DFT results

Re4As6S3 [R3m], -1% uniaxial strain along [11-20] / DFT (PBEsol) / average volume per atom: 18.4 A^3/atom
Ti2CN [R-3m], +3% biaxial strain in the (0001) plane / GFN1-xTB (tight binding) / average volume per atom: 9.9 A^3/atom
Cu₂NbN₂Br [P6̄m2] / PET-MAD-S 1.6 (machine-learned potential) / average volume per atom: 13.0 A^3/atom
ordered Ga₀.₅Al₀.₅N [Pm] / PET-OMat-S+D3(BJ) (machine-learned potential) / average volume per atom: 8.8 A^3/atom
niobium monophosphide [P6₃/mmc], initialized in the NiAs-type phase / AM05 / average volume per atom: 15.4 A^3/atom
Bi₂Te₂ClI [P3m1] / optB88-vdW / average volume per atom: 36.5 A^3/atom
silver(I) sulfide [Cmcm], -2.4% (001) biaxial strain / DFT (PBEsol) / average volume per atom: 19.2 A^3/atom; vs experiment: unstrained Ag2S (P21/c): volume 17.97 Å³/atom (diffraction)
In₄GaAs₃Sb₂ [Cm], +1.6% (010) biaxial strain / DFT (PBEsol) / average volume per atom: 30.1 A^3/atom
Ge₂As₂Te₅ [P3̄m1], +1.6% (0001) biaxial strain / DFT-LDA / average volume per atom: 26.1 A^3/atom
L12 PtNi₃ / r2SCAN meta-GGA / average volume per atom: 11.9 A^3/atom
WTiCAl [R3m] / DFT (PBE) / average volume per atom: 13.7 A^3/atom
tantalum metal [Fm3̄m] / rev-vdW-DF2 / average volume per atom: 18.5 A^3/atom; vs experiment: Ta (P-421m): volume 18.34 Å³/atom (diffraction)
CuCoMnO₄ [Cmcm] / PBE+U / average volume per atom: 10.8 A^3/atom
Mn₄Pb₂O₉F₂ [C2/m] / PBE+U / average volume per atom: 12.0 A^3/atom
FeNiB₂ [P2₁/m], +0.75% [100] uniaxial strain / MACE-MPA-0 (machine-learned potential) / average volume per atom: 7.9 A^3/atom
CuZnO₂ [P3m1] / DFT (PBEsol) / average volume per atom: 11.5 A^3/atom
ordered CdS₀.₅Se₀.₅ [P4/mmm], +0.8% [001] uniaxial strain / PBEsol+D3 / average volume per atom: 20.9 A^3/atom
strontium nitride fluoride [R3̄m] / PET-MAD-S 1.6 (machine-learned potential) / average volume per atom: 19.1 A^3/atom
cubic BZO, -0.5% [111] uniaxial strain / rigid-ion Morse (force field) / average volume per atom: 14.7 A^3/atom; vs experiment: unstrained BaZrO3 (Pm-3m): volume 14.73 Å³/atom (diffraction)
Al2AsSb [Cm] / PET-OMat-S (machine-learned potential) / average volume per atom: 21.2 A^3/atom
BST 50/50 [Fm3̄m], -2% [001] uniaxial strain / rigid-ion Morse (force field) / average volume per atom: 12.4 A^3/atom
Ga3PAs2 [Cm], +1% uniaxial strain along [010] / GFN1-xTB (tight binding) / average volume per atom: 23.6 A^3/atom
HfPtSe₂Te₂ [P2/m] / MACE-MPA-0 (machine-learned potential) / average volume per atom: 27.7 A^3/atom
rock-salt titanium mononitride [Fm3̄m], +1.5% [111] uniaxial strain / PET-MAD-S 1.6 (machine-learned potential) / average volume per atom: 9.6 A^3/atom; vs experiment: unstrained TiN (Fm-3m): volume 9.51 Å³/atom (diffraction)